Simulation summary

PBE predicts that the F–Si(NH)–Si–NH₂ dimer under a strain of +1% has a sum of the strain and steric energies of 0.92 eV per dimer and an IP of 4.22 eV. r2SCAN gives CaSbO₂I (space group P2₁/m) a mass density of 4.79 g/cm^3, an energy relative to competing phases of 14 meV atom⁻¹ and a cohesive energy of the solid of 4.32 eV/atom. r2SCAN+D4 gives the lanthanum oxide iodide (001) surface (space group P4/nmm) a specific surface energy of 0.10 J/m2. r2SCAN predicts that Th2FeNiI (space group P-6m2) has a mass density of 9.15 g/cm^3, an energy relative to competing phases of 86 meV atom⁻¹, a cohesive energy of the solid of 4.96 eV/atom and a density of states at the Fermi energy of 0.87 per eV per atom. r2SCAN gives perovskite KZnF3 (space group Pm-3m) a formation enthalpy of -2.84 eV/atom. PBE gives BaSrPt (space group F4̄3m) a net spin moment of 0.00 μB/atom. r2SCAN predicts that DyNiSb₂ (space group P4/nmm) (remark: 4f moments left out) has a net spin moment of 0.00 μB/atom. r2SCAN gives ellisite (Tl3AsS3) (space group R3m) an atomic volume of 27.7 Å³/atom. Experimentally, it has a volume of 26.41 Å³/atom (diffraction).